DFT results

- CaCdB4H16 (space group Cmm2): PET-OMat-S (machine-learned potential) lowest zone-centre optic mode frequency (negative when imaginary) -86.90 cm-1
- ordered Mg0.125Zn0.875O (space group No. 156), -2% (0001) biaxial strain: rigid-ion Morse (force field) E_strain 5.732 meV atom⁻¹, average in-plane stress (σ_xx + σ_yy)/2 (tensile > 0) -4.061 GPa
- GaAl5As6 (space group Pmm2): PBEsol lattice constant a 4.017 angstrom, lattice parameter b 12.06 angstrom, cell parameter along the c axis 5.672 angstrom, ρ_calc 3.953 g/cc, mean nearest-neighbour (NN) spacing 2.458 angstrom
- RuCoNiSi6 (ruthenium cobalt nickel silicide) (space group No. 156), +1.5% (0001) biaxial strain: PBEsol DOS within ~0.2 eV of E_F 0.336 states/eV per atom
- rutile SnO2 (space group P42/mnm), +2% biaxial strain in the (110) plane, other dimensions held: AM05 E_strain 15.11 meV atom⁻¹, average in-plane stress (σ_xx + σ_yy)/2 (tensile > 0) 9.799 GPa
- ordered AgBiS1.5Te1.5 (space group No. 8): LAK (remark: doubtful: it includes the strain energy of another functional's geometry) formation enthalpy -0.07 eV atom⁻¹
- CrBr2 (space group P42/mnm): r2SCAN (remark: doubtful: it includes the strain energy of another functional's geometry) formation enthalpy -1.10 eV atom⁻¹ [lab value: CrBr2 (monoclinic, C2/m): formation enthalpy = -72.2 kcal/mol, or -1.04 eV/atom (298 K)]
- IrO2 (space group P42/mnm), +1.5% biaxial strain in the (110) plane: PBE (remark: without LO-TO splitting) highest-frequency Γ mode without LO–TO splitting 709 cm-1 [lab value: unstrained IrO2 (rutile, P42/mnm): highest zone-centre phonon = 752 cm⁻¹ (Raman scattering)]
- Al2PI (space group P-6m2): rev-vdW-DF2 ρ_calc 3.253 g/cc, mean nearest-neighbour (NN) spacing 2.525 angstrom, lattice constant a 3.865 angstrom, cell parameter along the c axis 16.72 angstrom, average first-shell bond length around the I site 2.667 angstrom
- ordered Cd0.5Zn0.5O (space group No. 156), -1.2% (0001) biaxial strain: PBE lowest zone-centre optic mode frequency (negative when imaginary) 70.63 cm-1
- HfZr2TaSi4 (hafnium zirconium tantalum silicide) (space group No. 47), P = 3 GPa: PBEsol V/N 16.5 Å³/atom
- W3ReS2Se6 (space group No. 6): PBE DOS within ~0.4 eV of E_F 0.220 states/eV per atom
- PdAuAgIn (space group R-3m): PBE DOS within ~0.2 eV of E_F 0.315 states/eV per atom
- L10 FeNi (space group No. 123), P = 10 GPa: PET-OMat-S (machine-learned potential) V/N 10.1 Å³/atom [lab value: FeNi (P4/mmm) at ambient pressure: volume = 11.49 Å³/atom (diffraction)]
- Li3Sb (space group Fm-3m), on the lattice of Li3Bi: PBE lowest zone-centre optic mode frequency (negative when imaginary) 137.9 cm-1
- Pb5STe4 (space group I4/mmm), at 4 GPa: GFN1-xTB (tight binding) V/N 27.6 Å³/atom
- Pt2Au2CdGe (platinum gold cadmium germanide) (space group No. 187): PW91 DOS within ~0.2 eV of E_F 0.395 states/eV per atom
- TaNbO5 (tantalum niobium oxide) (space group No. 11): PET-OMat-S (machine-learned potential) V/N 14.3 Å³/atom
- LaPb2NbO6 (lanthanum lead niobium oxide) (space group No. 25): PBE formation enthalpy -2.14 eV atom⁻¹
- Na2ZnSiO4 (sodium zinc orthosilicate) (space group No. 7), +2.4% biaxial strain in (001), no Poisson relaxation: HSE06@PBE calculated band gap 4.91 eV
- ordered MgS0.5Se0.5 (space group No. 156): BLYP V/N 26.1 Å³/atom
- ordered AgAl0.5In0.5Te2 (space group No. 82), +0.8% (001) biaxial strain: r2SCAN V/N 32.5 Å³/atom
- GeSi2O6 (space group No. 5): HSE06@PBE calculated band gap 6.68 eV
- InCu7O4 (indium copper oxide) (space group No. 12), +0.75% (001) biaxial strain: PBE V/N 14.9 Å³/atom
- ordered In1.5Al0.5O3 (space group No. 146), -3.6% (0001) biaxial strain: PBEsol V/N 11.1 Å³/atom
- ordered Na0.5Li0.5TaO3 (space group No. 155): PBEsol directionally averaged hole effective mass (harmonic mean) 2.442 m_e, G_Hill 84.31 GPa, E_Hill 212.4 GPa, stiffness matrix element C11 275.1 GPa, stiffness matrix element C12 60.41 GPa
- Cd2AsF (space group No. 166), P = 10 GPa: PBEsol ρ_calc 8.499 g/cc, mean nearest-neighbour (NN) spacing 2.555 angstrom, average first-shell bond length around the Cd site 2.793 angstrom
- Hf2Zr3O10 (space group R-3m), -2% uniaxial strain along [0001]: PET-MAD-S 1.6 (machine-learned potential) V/N 10.8 Å³/atom
- WMoN (tungsten molybdenum nitride) (space group No. 160), P = 1.5 GPa: PBEsol ΔV/V -0.424 %
- ordered Si1.5Ge0.5C (space group No. 156), P = 4 GPa: PBEsol ΔV/V -2.522 %
- CsKSnCl6 (cesium potassium tin chloride) (space group No. 216), uniaxial [001] strain of -2.4%, laterally clamped: PBE E_strain 0.887 meV atom⁻¹, uniaxial stress (+ tensile, − compressive) -0.375 GPa
- intermetallic CoNiCuAl (space group No. 216): PBEsol (remark: not the ground state) V/N 11.2 Å³/atom